First-principles data

DFT-PBE predicts that alpha-quartz germanium dioxide (#154) has a mean atomic volume of 14.4 Å³/atom. In the lab, it shows a volume of 13.53 Å³/atom (diffraction). PW91 gives Mo2Cu (P-3m1) (on the lattice of Co2Cu) a DOS within ~0.4 eV of E_F of 0.775 states/eV per atom. SCAN predicts that ZrSi5C6 (P3m1) (remark: doubtful: it includes the strain energy of another functional's geometry) has an E_f of -0.21 eV atom⁻¹. PW91 gives GaAlP₂ (#115) (+1.2% biaxial strain in the (110) plane) a strain energy per atom of 2.382 meV atom⁻¹ and a mean in-plane normal stress in the tension-positive convention of 1.517 GPa. PBE+D3(BJ) gives ZrGeTe (#129) (+2.4% uniaxial strain along [001]) a strain energy per atom of 2.313 meV atom⁻¹ and a longitudinal stress in uniaxial tension (+) or compression (−) of 1.770 GPa. DFT (LDA) gives ZrTaCN (#123) (+1.6% uniaxial strain along [001]) a calculated bandgap of 0.00 eV. PET-OMat-S (machine-learned potential) predicts that SnSi₅ (#157) has a bulk elastic modulus of 75 GPa. DFT-PBE gives double perovskite MgLa₂TiO₆ (+1.5% shear strain between [010] and [100]) a calculated bandgap of 3.30 eV. DFT-PBEsol predicts that K₂TaNbO₆ (#6) has a mean atomic volume of 12.7 Å³/atom. DFT-PBEsol predicts that MgZn7O8 (C2/m) (-1% biaxial strain in the (001) plane) has a length of lattice vector a of 9.902 Å, a b-axis length of 2.989 Å, a c lattice constant of 10.54 Å, a calculated density of 6.584 g/cm3, an average nearest-neighbor distance of 2.111 Å and a minimum first-shell distance around Mg of 2.092 Å. non-SCC DFTB (tight binding) gives low quartz (silica) (-1.5% biaxial strain in the (0001) plane) a mean atomic volume of 11.9 Å³/atom. In the lab, unstrained SiO2 (P3221) shows a volume of 12.55 Å³/atom (diffraction). rev-vdW-DF2 gives Ge₂TiSbTe₅ (#156) a net spin moment of 0.11 μ_B/atom. DFT-r2SCAN predicts that Zr2WMoN4 (Cm) (+1% biaxial strain in the (001) plane) has a calculated bandgap of 0.00 eV. PBE0@PBE predicts that Si₂CN₄ (#41) has a calculated smallest valence-to-conduction band gap at the same k-point of 6.546 eV. DFT-r2SCAN gives Ti₂MoPtSi₄ (#6) (+2% biaxial strain in the (001) plane) (remark: doubtful: the average over energy may be far from the value at the Fermi level itself, and can even change the other way) a DOS within ~0.2 eV of E_F of 0.558 states/eV per atom. SevenNet-0 (machine-learned potential) gives ErMn2AlAs (I4mm) an E_f of -0.49 eV atom⁻¹. DFT-PBEsol predicts that body-centered cubic silver has a mean atomic volume of 16.7 Å³/atom. In experiments on Ag (Fm-3m), the volume is 17.06 Å³/atom (diffraction). DFT-PBE gives SnSi₃C₂Ge₂ (#8) (+2% uniaxial strain along [100]) a longest Si–neighbour distance in the first coordination sphere of 2.078 Å and a ⟨ε_⊥⟩ of -0.335 %. PET-MAD-S 1.6 (machine-learned potential) gives NbSn₂ (#70) (+0.5% uniaxial strain along [010]) a mean atomic volume of 22.5 Å³/atom. Measurements on unstrained NbSn2 (Fddd) find a volume of 22.19 Å³/atom (diffraction). r2SCANh predicts that MnNBr (#187) (at 3 GPa) (remark: not the ground state) has a highest spin moment of any atom of 4.472 μB. PET-MAD-S 1.6 (machine-learned potential) predicts that NbWTi2O8 (Imm2) (-1% uniaxial strain along [010]) has a strain energy per atom of 1.218 meV atom⁻¹ and a longitudinal stress in uniaxial tension (+) or compression (−) of -3.692 GPa. DFT-PBE gives SnGe (#166) a calculated bandgap of 0.00 eV. HSE06@PBE predicts that MoSSe (#187) (at 1 GPa) has a calculated smallest valence-to-conduction band gap at the same k-point of 1.465 eV. DFT-r2SCAN predicts that NaScSe2O6 (Pnma) (+4.5% shear strain between [010] and [100]) (remark: doubtful: the cells may differ in a second way, such as a distortion that only some of them made, so their differences needn't come from the stated change) has a harmonic mean of the directional hole effective masses of 1.941 m_e and a strain energy per atom of -1.169 meV atom⁻¹.